Calculated properties

Crystal, Symmetry, Case, Theory, Volume [Å³/atom], measured
neodymium(III) selenide (Nd2Se3), P-3m1, -, SevenNet-0 (machine-learned potential), 29, -
ordered Zr0.2Ti0.8N, I4/m, -1.2% uniaxial strain along [100], PBE, 10, -
GeSiO4, Imm2, at 7.5 GPa, r2SCAN, 16, -
SnGeSi4, Imm2, -, PET-MAD-S 1.6 (machine-learned potential), 23, -
ZnS, P63mc, +1% biaxial strain in the (0001) plane, PET-OMat-S (machine-learned potential), 20, "unstrained ZnS (16-layer polytype, P63mc): volume 19.78 Å³/atom (diffraction)"
wurtzite magnesium oxide, P6_3mc, +2.4% uniaxial strain along [0001], PBEsol, 12, "unstrained MgO (Fm-3m): volume 9.34 Å³/atom (296 K, diffraction)"
ordered Zr0.5Hf0.5MoSi2, Pmm2, at 4 GPa, WC, 16, -
ordered Mg0.75Zn0.25O, Cmmm, -, rigid-ion Morse (force field), 9, -
TaMo, P4/nmm, -, PET-OMAD-S (machine-learned potential), 16, -
Fe3CoPt3Ni5, Pmm2, +1% biaxial strain in the (001) plane, EAM (force field), 12, -
ThWB4, Cmmm, -, r2SCAN, 11, -
TiNb2Mo5, Cm, -, MACE-MPA-0 (machine-learned potential), 16, -
In3Ga4AlAs8, Pm, -, r2SCAN, 25, -
Li4PCl, R-3m, -1% biaxial strain in the (0001) plane, MACE-MPA-0 (machine-learned potential), 19, -
β-Ca3Al2N4, -, -2% uniaxial strain along [001], PBE, 13, "unstrained Ca3Al2N4 (C2/c): volume 13.42 Å³/atom (293 K, diffraction)"
Hf6CN5, C2/m, -1.6% uniaxial strain along [100], PBE, 12, -